DFT results

crystal & symmetry & system & experimental value & functional & result \\
\hline
ZrTiWN3 & P3m1 & - & - & PBEsol & D(E) averaged from about 0.2 eV below to about 0.2 eV above E$_{F}$ 0.448 states/eV per atom \\
Pb1 S2 Sn1 & #14 & - & - & SevenNet-0 (machine-learned potential) & formation energy per atom -0.49 eV atom⁻¹ \\
Hf5 N7 Zr2 & #12 & at a pressure of 6 GPa & - & vdW-DF-cx & V/N 11.4 Å^3/atom \\
Cl2 Cu1 & - & two-dimensional (2D) nanosheet, in-plane uniaxial ε = +1.5%, ⊥ shortest lattice translation & - & r2SCAN & largest local spin magnetic moment μ$_{spin}$ 0.544 μ_B \\
ordered In$_{0.5}$Ga$_{0.5}$P & #156 & - & In0.5Ga0.5P (alloy, F-43m): electron mass 0.092 m_e (film, optically detected cyclotron resonance) & PBE & electron effective mass m* 0.07 m0 \\
As1 Ni1 V1 & #216 & lattice fixed to that of VNiSb & - & r2SCAN & largest local spin magnetic moment μ$_{spin}$ 2.230 μ_B \\
rock-salt GaAs & - & - & GaAs (F-43m): band gap 1.42 eV (298 K, direct) & LDA & theoretical band-gap energy 0.00 eV \\
Hf1 Nb1 O8 Ti2 & #65 & - & - & HSE06 & net magnetization 0.08 μB per atom \\